Calculated properties

the free ion's multiplets gives Eu2Ge2O7 (space group C2/m) a theoretical free-ion effective moment per f ion at 300 K of 3.1 Bohr magnetons.

PBE predicts that orthorhombic NaSCN (space group Pnma) has an enthalpy of formation of -0.35 eV atom⁻¹. When NaSCN (Pnma) is measured, the formation enthalpy is -171 kJ/mol.

r²SCAN predicts that orthorhombic PdNi$_2$Mn$_3$As$_3$ (space group Amm2) has a largest atom-resolved magnetic moment of 3.92 Bohr magnetons, a volume magnetization μ$_{0M}$ of 0.00 T, a magnitude of the spin polarisation P at the Fermi energy of 0.0 % and an energy of the lowest non-ferromagnetic order relative to the ferromagnetic state of -5 meV per magnetic atom.

r²SCAN predicts that FeGe (space group I-4m2) (no spin) has a cell volume per atom of 13.8 Å³/atom. As measured, FeGe (P213) has a volume of 12.89 Å³/atom (diffraction).

r²SCAN gives CsTbCdSe3 (space group Cmcm) a cell volume per atom of 32.2 Å³/atom. When CsTbCdSe3 (Cmcm) is measured, the volume is 31.23 Å³/atom (153 K, diffraction).

PBE gives orthorhombic TaScNiO$_5$ (space group Cmc2$_1$) an enthalpy of formation of -2.48 eV atom⁻¹.

r²SCAN predicts that rhombohedral Fe$_8$CoCa$_3$O$_{16}$ (space group R3m) has a largest atom-resolved magnetic moment of 3.88 Bohr magnetons, a volume magnetization μ$_{0M}$ of 0.00 T and an energy of the lowest non-ferromagnetic order relative to the ferromagnetic state of -65 meV per magnetic atom.

r²SCANh gives cubic TiRa$_2$PoO$_6$ (space group Fm$\bar{3}$m) a theoretical E$_{gap}$ of 3.23 eV.

the learned potential PET-MAD, at its own relaxed structure and not DFT's gives tetragonal Sn$_2$AsTe (space group P4/nmm) a volume after relaxation with a machine learning potential of 28.65 Å³/atom, a formation energy ΔE$_f$ with structures relaxed and evaluated by a machine-learned interatomic potential of -0.089 eV atom⁻¹ and a MLIP energy above competing phases (MLIP-relaxed structures) of 82 meV/atom.

r²SCAN predicts that orthorhombic GaMnSr$_2$O$_5$ (space group Cmc2$_1$) has a cell volume per atom of 12.9 Å³/atom. In the lab, GaMnSr2O5 (Ima2) shows a volume of 13.32 Å³/atom (diffraction).

r²SCAN+D4 predicts that monoclinic SiH$_2$F$_2$ (space group P2$_1$/c) has an enthalpy of formation of -1.68 eV atom⁻¹.

r²SCAN gives Cs2TlPBr6 (space group Fm-3m) a crystallographic density D$_x$ of 4.45 g cm⁻³, a formation energy ΔE$_{cp}$ relative to the most competing phases of 26 meV/atom and a cohesive energy (E$_{coh}$) of 2.64 eV atom⁻¹.